- RhSb3 (space group No. 204): revPBE (remark: doubtful: it includes the strain energy of another functional's geometry) formation energy -0.3 eV/atom; vs expt.: formation enthalpy -0.35 eV per atom (give or take 0.022, by direct synthesis calorimetry)